At the PBE+D3(BJ) level, GaB<sub>3</sub>N<sub>2</sub>P<sub>2</sub> (space group Imm2) (+1.6% biaxial strain in the (010) plane, other dimensions held) (remark: without LO-TO splitting) shows a maximum zone-center phonon frequency (no LO-TO splitting) of 1157 1/cm.
According to PBEsol, Cd<sub>3</sub>Se<sub>2</sub>Te (space group Cmc2<sub>1</sub>) (-3.6% uniaxial strain along [100], other dimensions held) (remark: without LO-TO splitting) has a maximum zone-center phonon frequency (no LO-TO splitting) of 200 1/cm.
At the LDA level, TiNiSi<sub>2</sub> (space group P4/mmm) (+3% biaxial strain in the (001) plane) (remark: without LO-TO splitting) shows a maximum zone-center phonon frequency (no LO-TO splitting) of 412 1/cm.
At the SevenNet-0 (machine-learned potential) level, Ni<sub>2</sub>Ga<sub>2</sub>N (space group P4/mmm) (remark: without LO-TO splitting) shows a maximum zone-center phonon frequency (no LO-TO splitting) of 675 1/cm.
At the r2SCAN level, LiPd<sub>2</sub>Ga (space group Fm-3m) (on the lattice of LiPd2Sn) (remark: without LO-TO splitting) shows a maximum zone-center phonon frequency (no LO-TO splitting) of 319 1/cm.
According to PET-OMat-S (machine-learned potential), Sc<sub>2</sub>Ga<sub>3</sub>BN<sub>6</sub> (space group Cm) (remark: without LO-TO splitting) has a maximum zone-center phonon frequency (no LO-TO splitting) of 977 1/cm.
According to r2SCAN, PtNiSi (space group F-43m) (remark: without LO-TO splitting) has a maximum zone-center phonon frequency (no LO-TO splitting) of 370 1/cm.
According to r2SCAN, TaW<sub>2</sub> (space group Fmmm) (remark: without LO-TO splitting) has a maximum zone-center phonon frequency (no LO-TO splitting) of 195 1/cm.
At the PBE level, wurtzite GaAs (space group P6<sub>3</sub>mc) (at 2 GPa) (remark: without LO-TO splitting) shows a maximum zone-center phonon frequency (no LO-TO splitting) of 268 1/cm. Experimentally, GaAs (P63mc) has a highest zone-centre phonon of 267 cm⁻¹ (nanostructure, Raman scattering at room temperature).
According to PBEsol, LiTaO<sub>3</sub> (space group Cmcm) (-1% biaxial strain in the (100) plane) (remark: without LO-TO splitting) has a maximum zone-center phonon frequency (no LO-TO splitting) of 884 1/cm.
At the PET-OMAD-S (machine-learned potential) level, an isolated sheet of GaSe (+1.5% uniaxial strain along a shortest lattice vector, other dimensions held) (remark: without LO-TO splitting) shows a maximum zone-center phonon frequency (no LO-TO splitting) of 295 1/cm.
At the r²SCAN+D3(BJ) level, tungstenite (WS<sub>2</sub>) (space group P6<sub>3</sub>/mmc) (remark: without LO-TO splitting) shows a maximum zone-center phonon frequency (no LO-TO splitting) of 444 1/cm. Experiment gives it a highest zone-centre phonon of 438 cm⁻¹ (at 300 K, by infrared reflectance, on a pressed pellet).